DFT results

## orthorhombic TlF (space group Pbcm, orthorhombic)
r²SCAN results
average volume per atom: 21.9 Å³/atom
observed: volume 21.68 Å³/atom (diffraction)

## ThB6 (space group Pm-3m)
r²SCAN results
modulus of elasticity in shear: 126.9 GPa
modulus of elasticity in tension: 315 GPa

## TlPbBi (space group P3m1, trigonal)
r²SCAN+rVV10 results
enthalpy of formation: 0.04 eV atom⁻¹

## beta-HgI2
HSE06+D3 results
net spin moment: 0.00 μ_B/atom

## melilite-type Eu2MgSi2O7
r²SCAN results
remark: the magnetic order is undecided
net spin moment: 1.17 μ_B/atom
observed: saturation moment per atom 1.1 μB (powder, M(H) up to 9 T at 1.8 K)

## Ti2NbO2N3 (space group C2/m, monoclinic)
r²SCAN, of the electrons alone, at long wavelengths results
refractive index: 3.006
n_max − n_min: 0.731

## BaAuTeF (space group Cmme, orthorhombic)
G₀W₀@r²SCAN (with r²SCAN's spin-orbit coupling added) results
theoretical lowest direct G₀W₀ quasiparticle gap including SOC: 2.55 eV
theoretical energy of the minimum direct gap above Eg in G₀W₀ with SO coupling: 0.02 eV

## ThMgAsN (space group P4/nmm, tetragonal)
r²SCAN results
crystallographic density Dx: 7.11 g/cm3
energy above the convex hull of competing phases: -68 meV/atom
cohesive energy: 5.32 eV atom⁻¹